First-principles data

When YSc4N5 in R-3m (-4.5% biaxial strain in the (0001) plane, other dimensions held) is calculated with DFT (PBEsol), the calculated band-gap energy is 0.00 eV. We ran DFT-LDA on A15 Mo3Ge in Pm-3n and found that its calculated band-gap energy is 0.00 eV. As measured, it has a band gap of 0 eV (a metal, no gap). We ran DFT-LDA on PdNi9Al2 in P4/mmm (-1% biaxial strain in the (001) plane) and found that its calculated band-gap energy is 0.00 eV. When CdIn2GeO6 in P-6m2 is calculated with HSEsol, the calculated band-gap energy is 0.00 eV. We ran PBE0 on hexagonal LiO in P63/mmc and found that its calculated band-gap energy is 5.15 eV. In experiments on it, the optical gap is 3.0 eV (powder, 295 K, UV/Vis diffuse reflectance). When WSeTe in P-6m2 is calculated with GW (G0W0 from PBE), the calculated band-gap energy is 0.98 eV. When Sr2TaSnO6 in C2/m is calculated with revPBE, the calculated band-gap energy is 0.00 eV. We ran RPBE on AuCuMn2As2 in P-4m2 and found that its calculated band-gap energy is 0.00 eV.